Calculated properties

Q: What does PET-OMAD-S+D3(BJ) (machine-learned potential) give for PbF4 [I-43m]?
A: The volume per atom is 13.8 Å3/atom.
Experimentally, PbF4 (I4/mmm) has a volume of 14.48 Å³/atom (diffraction).

Task: estimate the rSCAN result for ordered Hf₀.₅Ti₀.₅GeO₄ [I-4].
Answer: volume per atom 9.9 Å3/atom

Task: estimate the EAM (force field) result for Ti₅TaCo₆ [Cmmm].
Answer: volume per atom 14.2 Å3/atom

Q: What does r²SCAN+D3(BJ) give for gamma-gallium selenide [R3m] (+1% strain applied along the [11-20] axis)?
A: The volume per atom is 24.6 Å3/atom.
In experiments on unstrained GaSe (P63/mmc), the volume is 24.24 Å³/atom (diffraction).

Task: estimate the LDA result for ScB₃N₄ [Amm2] (ordered Imm2 structure).
Answer: volume per atom 7.8 Å3/atom

Q: What does MACE-MPA-0 (machine-learned potential) give for BaCaSnBiO₆ [F-43m] (3 GPa)?
A: The volume per atom is 15.1 Å3/atom.

Task: estimate the r2SCAN result for L12 PdCu3 [Pm-3m] (-1% uniaxial strain along [001]).
Answer: volume per atom 12.4 Å3/atom
Experiment gives unstrained PdCu3 (Pm-3m) a volume of 12.56 Å³/atom (diffraction).

Task: estimate the PET-OMAD-S (machine-learned potential) result for ordered Zr₀.₇₅Ti₀.₂₅O₂ [P-43m] (5 GPa).
Answer: volume per atom 10.5 Å3/atom

Task: estimate the r2SCAN result for ordered Mg₀.₅Hg₀.₅S₀.₇₅Se₀.₂₅ [R3m].
Answer: volume per atom 25.1 Å3/atom

Q: What does PET-MAD-S 1.6 (machine-learned potential) give for ordered InP₀.₈Sb₀.₂ [I-4m2] (-1.5% strain applied along the [001] axis)?
A: The volume per atom is 27.3 Å3/atom.

Q: What does Stillinger-Weber (force field) give for ordered Cd₀.₂₅Hg₀.₂₅Zn₀.₅Se [Pm]?
A: The volume per atom is 25.2 Å3/atom.

Q: What does vdW-DF-cx give for Zr₃SSe₃Te₂ [P3m1] (-2.4% biaxial strain parallel to (0001))?
A: The volume per atom is 24.8 Å3/atom.

Q: What does PBEsol give for K4Cu2AsSb [Amm2] (-1% uniaxial strain along [100])?
A: The volume per atom is 29.2 Å3/atom.

Task: estimate the EAM (force field) result for FeNi₈Ag₂ [C2/m].
Answer: volume per atom 12.4 Å3/atom

Q: What does PBEsol give for HfSnW₂O₁₀ [Cm]?
A: The volume per atom is 13.5 Å3/atom.

Q: What does r2SCAN give for CuCo₅ [Cmmm]?
A: The volume per atom is 10.9 Å3/atom.

Q: What does PET-MAD-S 1.6 (machine-learned potential) give for Ba2UP2O10 [C2/m]?
A: The volume per atom is 15.6 Å3/atom.
Experimentally, it has a volume of 15.35 Å³/atom (293 K, diffraction).

Task: estimate the HSE06 result for In2Ga2PAs3 [F-43m].
Answer: volume per atom 25.0 Å3/atom

Q: What does CHGNet 0.3.0 (machine-learned potential) give for ordered AgSnSi₀.₅Ge₀.₅Se₄ [C2] (-3% biaxial strain parallel to (010)) (remark: doubtful: it relaxed to a cell whose proportions differ from the given one's by over 8%)?
A: The volume per atom is 27.7 Å3/atom.

Task: estimate the SevenNet-0 (machine-learned potential) result for Cu₂BiAlSe₄ [I-42m].
Answer: volume per atom 25.1 Å3/atom

Q: What does PBEsol give for VMnCo₄Ga₂ [R3m] (ordering with R3m symmetry, 75% of pairs unlike)?
A: The volume per atom is 11.4 Å3/atom.

Task: estimate the PET-OMat-S (machine-learned potential) result for YZn₂Sn₂ [P4/nmm] (remark: doubtful: it relaxed to a cell whose proportions differ from the given one's by over 8%).
Answer: volume per atom 23.3 Å3/atom

Q: What does HSE06 give for Sn₄PbAs₂ [P1]?
A: The volume per atom is 31.0 Å3/atom.

Task: estimate the PET-MAD-S 1.6 (machine-learned potential) result for Ge4SSeTe2 [R3m] (R3m order with 40% unlike pairs).
Answer: volume per atom 25.2 Å3/atom